Calculated properties

Task: estimate the DD-r2SCANH result for CdI₃ (C2) (biaxially strained by +2.4% in the (100) plane).
Answer: computed electronic band gap 3.57 eV

Q: What does HSE06 give for B1 gallium nitride?
A: The computed electronic band gap is 1.94 eV.
Measurements on GaN (wurtzite, P63mc) find a band gap of 3.4 eV (optical).

Q: What does HSE06 give for MnCu5 (Amm2) (remark: not the ground state)?
A: The computed electronic band gap is 0.00 eV.

Task: estimate the LDA result for InAl₃S₄ (P6₃mc) (biaxially strained by +1% in the (0001) plane).
Answer: computed electronic band gap 1.29 eV

Task: estimate the r2SCAN result for La₂Al₂Pb₃Ge (P3m1) (under uniaxial strain of +0.8% in the [11-20] direction).
Answer: computed electronic band gap 0.00 eV

Q: What does rev-vdW-DF2 give for 3R-molybdenum disulfide (R3m) (+1.5% shear, axes [1-100] and [0001])?
A: The computed electronic band gap is 0.85 eV.

Q: What does OFR2 give for Mg₂Hg₂ZnTe₅ (I-4m2) (biaxially strained by +2% in the (001) plane)?
A: The computed electronic band gap is 0.74 eV.

Task: estimate the HISS result for Na₂I₃BrF₂ (I4mm).
Answer: computed electronic band gap 2.50 eV

Q: What does vdW-DF3-opt1 give for Pd₂Te₃ (R-3m)?
A: The computed electronic band gap is 0.00 eV.

Q: What does HSE06 give for Zr₄Ti₂NbBi (Amm2)?
A: The computed electronic band gap is 0.00 eV.

Task: estimate the HSE06 result for titanite-type CaGe₂O₅ (C2/c) (under 16 GPa).
Answer: computed electronic band gap 5.52 eV

Task: estimate the HSE03 result for Ca₆In₂O (Fm-3m) (biaxially strained by +2% in the (110) plane).
Answer: computed electronic band gap 0.00 eV

Q: What does M11-L give for Ca₄TeSF₄ (Cmmm) (under uniaxial strain of +2.4% in the [010] direction)?
A: The computed electronic band gap is 2.89 eV.

Task: estimate the rMS-RPBEl result for C₄H₅N₃O₂ (P1) (ε = +3% along [100], all other strain components zero).
Answer: computed electronic band gap 2.62 eV

Task: estimate the HSE06 result for La4SSe5 (Immm).
Answer: computed electronic band gap 1.38 eV

Q: What does PBEsol give for ZnB2GeN4 (I-42m)?
A: The computed electronic band gap is 2.86 eV.

Task: estimate the r2SCAN result for orthorhombic barium disilicide (biaxially strained by -1.5% in the (010) plane).
Answer: computed electronic band gap 0.98 eV
As measured, unstrained BaSi2 (orthorhombic BaSi2 type, Pnma) has a band gap of 1.3 eV (300 K, indirect).

Task: estimate the DD-r2SCANH result for KAsH₄ (C2).
Answer: computed electronic band gap 3.79 eV

Task: estimate the GW (G₀W₀@r2SCAN) result for In₂Ga₃P₄As (Cm) (under 2 GPa).
Answer: computed electronic band gap 1.93 eV

Task: estimate the HSEsol+SOC result for Lu5Ru4In (P4/mmm).
Answer: computed electronic band gap 0.00 eV

Q: What does BEEF-vdW give for TiNiSi₂ (Pmn2₁)?
A: The computed electronic band gap is 0.00 eV.

Task: estimate the r2SCANh result for In₃Al₃Sb₄As₂ (P3m1).
Answer: computed electronic band gap 0.23 eV

Q: What does HSE06 give for Ag7Zn3 (C2/m)?
A: The computed electronic band gap is 0.00 eV.

Q: What does r2SCAN give for Ti₂RuNi₂Si₅ (I4mm) (ordered, space group I4mm, 69% unlike pairs)?
A: The computed electronic band gap is 0.00 eV.

Q: What does HSE06 give for SbP3N4 (Cm) (remark: doubtful: the gap is so narrow that the bands may be crossed or inverted)?
A: The computed electronic band gap is 0.14 eV.

Q: What does LDA give for Se₂S (P2₁) (under 2 GPa)?
A: The computed electronic band gap is 1.11 eV.

Task: estimate the r2SCAN result for LiAgAlInS₄ (I-4).
Answer: computed electronic band gap 2.31 eV

Task: estimate the PBEsol+SOC result for Dy2BiO2 (I4/mmm) (at 10 GPa).
Answer: computed electronic band gap 0.00 eV
In the lab, Dy2BiO2 (ThCr2Si2 type, I4/mmm) at ambient pressure shows a band gap of 0 eV (a metal, no gap).

Task: estimate the LDA result for Zn₃CuO (Pm-3m).
Answer: computed electronic band gap 0.00 eV

Task: estimate the r2SCAN result for Y₄SiO₈ (C2/m) (under 3 GPa).
Answer: computed electronic band gap 4.13 eV

Q: What does sX-LDA give for CuGa2PS2 (I-4m2) (+3% uniaxial strain along [001])?
A: The computed electronic band gap is 1.55 eV.

Task: estimate the LDA result for CuAu-ordered copper indium sulfide (P-4m2) (remark: doubtful: the gap is so narrow that the bands may be crossed or inverted).
Answer: computed electronic band gap 0.02 eV
As measured, CuInS2 (chalcopyrite, I-42d) has a band gap of 1.5 eV.